Computed values

crystal; space group; system; theory; remark; result; observed
Hf4ZrS2Se8; #164; at 4.5 GPa; PBE+D3(BJ); -; "unit cell dimension a 3.614 Å; cell parameter along the c axis 28.59 Å; mass per unit volume 7.709 g cm⁻³; mean nearest-neighbor separation 2.607 Å; minimum first-shell distance around S 2.516 Å; longest S bond length in the first coordination shell 2.516 Å"; -
MnFeCoSn; F-43m; on the lattice of MnFeCoGa; r2SCAN; -; net magnetization 1.03 μ_B/atom; unstrained MnFeCoSn (alloy, F-43m): saturation moment per atom = 1.01 μB (SQUID magnetometry)
Ni2AlO4; #227; -; PBE; -; average volume per atom 9.7 Å3/atom; -
TaSi3C2Ge2; P3m1; -; PET-OMAD-S (machine-learned potential); doubtful: it includes the strain energy of another functional's geometry; E_f 0.17 eV atom⁻¹; -
rutile hafnium oxide; #136; -; GW (G₀W₀@PBE); -; calculated lowest direct band-gap energy E_dir 5.654 eV; HfO2 (monoclinic, P21/c): smallest direct gap = 5.61 eV (powder, 300 K, diffuse reflectance)
AgPbSn; Fmmm; -; MACE-MPA-0 (machine-learned potential); -; E_f 0.02 eV atom⁻¹; -
K2OsBr6 (potassium hexabromoosmate); #225; -; MACE-MPA-0 (machine-learned potential); -; E_f -1.05 eV atom⁻¹; -
Pb2HfTiO6; I4mm; +1% biaxial strain in the (100) plane; PBEsol; -; "hole effective mass mh* harmonically averaged over directions 0.502 m_e; E_strained − E_unstrained 1.671 meV/atom; mean in-plane stress (negative in compression) 2.295 GPa"; -
NiCu3; Cmmm; -2.4% biaxial strain in the (100) plane; LDA; -; "mean density of states in a window of roughly ±0.2 eV centred on EF 0.495 states/eV per atom; mean magnitude of the group velocity on the Fermi surface 5.053 10⁵ m/s"; -
Cr4C3N; #221; on the lattice of Nb4C3N; PET-OMat-S (machine-learned potential); -; compression modulus 120 GPa; -
ZrSi2O6; C2; -1% uniaxial strain along [100]; PBE; -; average volume per atom 16.3 Å3/atom; -
MgCd2ZnO4; #38; -2.4% biaxial strain in the (001) plane; PBEsol; -; "unit cell dimension a 3.289 Å; unit-cell edge length b 6.561 Å; cell parameter along the c axis 10.14 Å; mass per unit volume 5.745 g cm⁻³; mean nearest-neighbor separation 2.024 Å; minimum first-shell distance around O 1.970 Å"; -
Pb2ZrSnO6; P4mm; P4mm order with 33% unlike pairs; HSE06; -; calculated band gap Eg 3.38 eV; -
W2NbCN2; #8; Cm order with 44% unlike pairs; r2SCAN; -; "mean density of states in a window of roughly ±0.4 eV centred on EF 0.359 states/eV per atom; relative energy vs. Pm ordering -1.734 meV/atom"; -
ZrTiN2; #187; -1.5% biaxial strain in the (0001) plane; SCAN; -; "mean density of states in a window of roughly ±0.2 eV centred on EF 0.294 states/eV per atom; E_strained − E_unstrained 8.148 meV/atom; mean in-plane stress (negative in compression) -9.555 GPa"; -
Ni2AgIn; #187; +1.5% biaxial strain in the (0001) plane; MACE-MPA-0 (machine-learned potential); -; average volume per atom 17.0 Å3/atom; -
rock-salt AgCl; Fm-3m; -; PBE; without LO-TO splitting; highest Γ-point phonon frequency 93 cm-1; highest zone-centre phonon = 119 cm⁻¹ (25 K, far-infrared reflection)
HfZrTiN3; #156; -; PBEsol; -; average volume per atom 10.9 Å3/atom; -
Na2LiS3; #38; +2% biaxial strain in the (001) plane, other dimensions held; r2SCAN; -; calculated band gap Eg 0.94 eV; -
H2FeO2; -; sheet; r2SCAN; -; net magnetization 0.80 μ_B/atom; -
W3MoSe8; Pmm2; -; HSE06@PBE; -; calculated band gap Eg 1.23 eV; -
FeCoNi2B4; #25; -; PBEsol; -; "mean density of states in a window of roughly ±0.2 eV centred on EF 0.474 states/eV per atom; electron spin polarization in an energy window around EF 0.37 %; highest spin magnetic moment among all atomic sites 1.133 μB"; -
Li2TaNbO6; #5; -; r2SCAN; -; electron effective mass 1.80 m_e; -
W3ZrSe8; #25; -0.5% uniaxial strain along [001]; PBE+D3(BJ); -; average volume per atom 20.6 Å3/atom; -
CsVBr3; #194; -; PBEsol; -; net magnetization 0.60 μ_B/atom; -
Ge9Si5; #160; +1.6% biaxial strain in the (0001) plane, other dimensions held; MACE-MPA-0 (machine-learned potential); -; "E_strained − E_unstrained 6.329 meV/atom; mean in-plane stress (negative in compression) 2.734 GPa"; -
Nb4AsP3; #5; +1.2% uniaxial strain along [010]; PBE; doubtful; mean density of states in a window of roughly ±0.2 eV centred on EF 0.139 states/eV per atom; -
ZnCd5Se5Te; #8; -; PBEsol; -; E_f -0.53 eV atom⁻¹; -
rhombohedral BiFeO3; R3c; -2.25% biaxial strain in the (0001) plane; MACE-MPA-0 (machine-learned potential); -; "E_strained − E_unstrained 12.25 meV/atom; mean in-plane stress (negative in compression) -6.647 GPa"; -
LaRu3GeSi; #191; -; LDA; doubtful: it includes the strain energy of another functional's geometry; relative energy vs. P-6c2 ordering -2.964 meV/atom; -
Hf2NbTa2C5; #44; +1.5% shear strain between [100] and [001]; PBE; -; "E_strained − E_unstrained 2.163 meV/atom; shear stress component 3.911 GPa"; -
NiO (nickel oxide); #166; -; WC; -; highest spin magnetic moment among all atomic sites 1.295 μB; ordered moment = 2 μB (rhombohedral, for Ni, neutron diffraction)